Computed values

orthorhombic ZnSb (space group Pbca), Sn atom occupying a Sb lattice site, site fraction 1/16 by r²SCAN => calculated largest energy gap near the Fermi level 0.245 eV, calculated energy separation between the highest filled and lowest empty states 0.000 eV; vs observed: undoped ZnSb (Pbca): band gap = 0.5 eV
orthorhombic TaNbO$_{5}$ (space group Pmc2$_{1}$) by HSE06@PBE => calculated largest energy gap near the Fermi level 3.792 eV, calculated energy separation between the highest filled and lowest empty states 3.792 eV
Mo4S5Se3 (space group Pm), Cl substituting for S (site 5 of 5), 20% Cl by r²SCAN => calculated largest energy gap near the Fermi level 0.344 eV, calculated energy separation between the highest filled and lowest empty states 0.000 eV
AlGa3O6 (space group Cm), neutral O vacancy (site 6 of 6), 30-atom cell by HSE06@PBE => calculated largest energy gap near the Fermi level 3.179 eV, calculated energy separation between the highest filled and lowest empty states 3.179 eV; vs observed: Al0.5Ga1.5O3 (alloy, monoclinic beta, C2/m): band gap = 5.15 eV (film, XPS energy loss onset)